First-principles data

Within SCAN, YGe$_{3}$ in #139 is found to have a calculated band gap of 0.0 eV.
C$_{3}$O$_{2}$ in #64 was studied in r²SCAN, where its calculated band gap equals 3.7 eV.
Within TASK, CsHF$_{2}$ in #194 is found to have a calculated band gap of 9.6 eV.
SiH$_{3}$F in #14 (under +1.5% shear between [001] and [010]) was studied in r2SCAN+D4 (remark: doubtful: the differences between the cells may be largely numerical noise or rounding), where its calculated band gap equals 6.6 eV.
TaF$_{5}$ in #85 was studied in DD-PBE0, where its calculated band gap equals 9.9 eV.
Ge$_{6}$SnSi$_{3}$C$_{6}$ in #6 ((001) in-plane biaxial strain of +2%, no out-of-plane cell relaxation) was studied in r²SCAN, where its calculated band gap equals 0.4 eV.
Hg$_{2}$GeTe$_{4}$ in #82 was studied in DFT-LDA (remark: doubtful: the gap is so narrow that the bands may be crossed or inverted), where its calculated band gap equals 0.1 eV. In experiments on it, the band gap is 0.4 eV (polycrystal, Goldsmid-Sharp estimate from the measured Seebeck maximum).
Sn3GeO8 in C222 was studied in HSE, where its calculated band gap equals 3.3 eV.
Within DFT-LDA, AgMn2SbTe4 in I-42m (remark: not the ground state; doubtful: the gap is so narrow that the bands may be crossed or inverted) is found to have a calculated band gap of 0.1 eV.
Within HSE, Sr$_{6}$AlGaO$_{2}$ in #123 (P4/mmm ordering, 33% unlike pairs) is found to have a calculated band gap of 0.0 eV.
LiTaIrAl in #216 was studied in HISS, where its calculated band gap equals 1.3 eV.
Within HSE, Cu2SnTe3 in Cmc21 (-1% biaxial strain in the (001) plane) (remark: doubtful) is found to have a calculated band gap of 0.2 eV.
CrSiSe3 in R-3 was studied in DFT-LDA, where its calculated band gap equals 0.6 eV.
AlGa3S4I4 in Cm was studied in HSE06+D3, where its calculated band gap equals 2.2 eV.
Within evGW@r2SCAN, In$_{2}$GaBNP$_{3}$ in #1 (biaxial ε$_{∥}$ = -2%, (010) plane) is found to have a calculated band gap of 0.6 eV.
La$_{5}$P$_{4}$Sb in #166 was studied in MGGAC, where its calculated band gap equals 0.0 eV.